formula	space group	system	experiment	functional	result
InO(OH)	Pmn21	-	volume = 9.80 Å³/atom (diffraction)	r2SCAN meta-GGA	volume 10.0 Å³/atom
IrRu3	P63/mmc	-	-	r2SCAN meta-GGA	bulk modulus 353 GPa
CuGdLiTe4	P4/nmm	-	-	r2SCAN+rVV10	density 6.71 g/cm³; energy above competing phases 49 meV/atom; cohesive energy 3.71 eV/atom; states at Fermi level 0.22 per eV per atom
(101) ordered Ta0.5Nb0.5Al3 surface	P4/mmm	-	-	r2SCAN meta-GGA	work function 4.40 eV
(001) Al2Si4Ta3 surface	C2	-	-	r2SCAN meta-GGA	surface energy 2.22 J/m2
G-phase Al16Co7Zr6	-	neutral missing Co atom (V_{Co})	-	r2SCAN meta-GGA	change of the net moment by a vacancy 0.03 μB
(0001) β-As2Mg3 surface	-	-	-	r2SCAN+rVV10	surface energy 0.80 J/m2
zircon (O4SiZr)	-	-	-	r2SCAN meta-GGA	depth of the self-trapped hole's level 1.26 eV; hole self-trapping energy 0.32 eV; depth of the level of a hole self-trapped on O 1.26 eV
GeHo3Si4	P-62c	-	-	DFT (PBEsol)	volume 19.1 Å³/atom
Rb3Se5	P1	-	-	r2SCAN+rVV10	shear modulus 5 GPa; Young's modulus 13 GPa
Pd5SnY	Pnma	-	-	r2SCAN+rVV10	magnetic moment 0.00 μB/atom
BN3Zr4	Pm-3m	no spin	-	r2SCAN meta-GGA	calculated band gap 0.00 eV
ordered In0.75Ga1.25O3	Ia-3d	-	-	HSE06+D3	calculated band gap 3.57 eV
Br2SeSr2	P-3m1	start: r²SCAN	-	G0W0 from r2SCAN	least direct gap by G0W0 from r2SCAN 5.79 eV; excess of the least direct gap over the band gap by G0W0 from r2SCAN 0.38 eV
MoO4Zr	P2/c	-	-	r2SCAN+rVV10	bulk modulus 210 GPa
hexagonal FeGe	P6/mmm	(0001) surface	-	r2SCAN meta-GGA	surface energy 1.13 J/m2